compound & space group & system & theory & remark & result & experimental value \\
\hline
BiIn$_{2}$SbTe$_{6}$ & #8 & - & PBE+D3(BJ) & - & cell volume per atom 31.4 Å³/atom & - \\
zinc-blende InSb & - & As dopant on a Sb site, 1 out of 16 & PBE & doubtful & substitution energy E$_{sub}$ -0.14 eV & - \\
HfMoN$_{2}$O$_{2}$ (110) surface & #12 & t$_{film}$ = 11.2 Å & r2SCAN & - & valence band maximum below the vacuum level 6.19 eV & - \\
CdTe$_{2}$Zn & #123 & - & r2SCAN & - & mean density of states in a window of roughly ±0.4 eV centred on E$_{F}$ 0.338 states/eV per atom; mixing enthalpy with respect to Fm$\bar{3}$m CdTe and Fm$\bar{3}$m ZnTe 35.29 meV per atom & - \\
AlGa$_{2}$InO$_{6}$ & #146 & neutral Al-on-In antisite defect, pure-element reservoirs, 40-atom supercell & MACE-MPA-0 (machine-learned potential) & - & energy of formation -3.21 eV & - \\
LaO$_{7}$ScSi$_{2}$ & #5 & - & AM05 & doubtful: it includes the strain energy of another functional's geometry & ΔE$_{f}$ -3.16 eV atom⁻¹ & - \\
AlGa$_{2}$InSb$_{4}$ & #160 & neutral Al interstitial, pure-element reservoirs, 32-atom supercell & PBE+D3 & doubtful: it includes the strain energy of another functional's geometry & energy of formation 1.48 eV & - \\
CdZnGeO4 & Imma & - & HSE06 & - & calculated band gap 2.53 eV & - \\
MoW$_{2}$ (010) surface & #69 & t$_{film}$ = 6.7 Å & PBE & - & mean density of states in a window of roughly ±0.2 eV centred on E$_{F}$ 0.960 states/eV per atom & - \\
diamond-cubic Ge & - & neutral interstitial H atom, 54 atoms/cell & PBEsol & doubtful & mean density of states in a window of roughly ±0.4 eV centred on E$_{F}$ 0.083 states/eV per atom & - \\
BCo$_{3}$ & #62 & - & PET-OMat-S (machine-learned potential) & - & cell volume per atom 9.4 Å³/atom & volume 9.54 Å³/atom (diffraction) \\
Ga$_{2}$InN$_{3}$ (100) surface & #36 & t$_{film}$ = 9.9 Å & PBEsol & - & ⟨d$_{NN}$⟩ 1.933 Å; slab thickness d between the centres of the outermost atoms 8.502 Å; minimum distance between any two atoms 1.837 Å & - \\
szomolnokite (H2FeSO5) & C2/c & neutral O vacancy (next to 2 H), 36-atom cell & PBEsol & not the ground state & net spin magnetic moment per cell 16 μB; maximum site-projected spin moment 3.368 μB & - \\
CGeSi$_{2}$ & #156 & As dopant on a C site (site 2 of 2), 1 out of 8 & LDA & doubtful: it includes the strain energy of another functional's geometry & substitution energy E$_{sub}$ -0.49 eV & - \\
Li$_{2}$NbO$_{6}$Ta & #38 & - & PBEsol & - & lattice constant a 5.628 Å; b lattice parameter 6.562 Å; length of lattice vector c 7.539 Å; crystallographic density D$_{x}$ 4.577 g/cm3; ⟨d$_{NN}$⟩ 1.897 Å; minimum distance between any two atoms 1.776 Å & - \\
BiRuY (110) surface & #216 & t$_{film}$ = 9.4 Å & PBE & - & γ$_{surf}$ 0.85 J/m2 & - \\
As$_{4}$GaIn$_{4}$Sb & #8 & neutral As-on-In antisite defect (site 2 of 4), 30 atoms/cell & PBEsol & - & avg. 1NN radial relaxation around the defect (+ outward, − inward) -0.027 Å; max. displacement of host atoms 0.048 Å & - \\
CaSeTe$_{3}$Y$_{2}$ & #6 & - & PET-OMat-S (machine-learned potential) & - & v$_{t}$ (polycrystal) 2.146 km/s; Debye temperature derived from elastic moduli 220.6 K & - \\
NiPt & R-3m & (11-20) surface, 5.4 Å film & PBE & - & γ$_{surf}$ 2.01 J/m2 & - \\
Ge$_{3}$SiTi$_{2}$ & #5 & - & PBEsol & - & mean density of states in a window of roughly ±0.2 eV centred on E$_{F}$ 0.371 states/eV per atom & - \\
Y4Hf3SnO14 & R-3m & - & r2SCAN & - & crystallographic density D$_{x}$ 7.221 g/cm3; ⟨d$_{NN}$⟩ 2.110 Å; lattice constant a 7.382 Å; length of lattice vector c 18.04 Å; average nearest-neighbor distance around Hf (CN = 6) 2.059 Å & - \\
NbS$_{3}$Se$_{5}$W$_{3}$ & #6 & - & PBE+D3(BJ) & - & average nearest-neighbor distance around W (CN = 6) 2.492 Å & - \\
MgSe$_{2}$Zn & #160 & - & MACE-MPA-0 (machine-learned potential) & - & incompressibility 51 GPa & - \\
NbO$_{4}$Ti (100) surface & #65 & t$_{film}$ = 9.9 Å & vdW-DF-cx & - & γ$_{surf}$ 1.20 J/m2 & - \\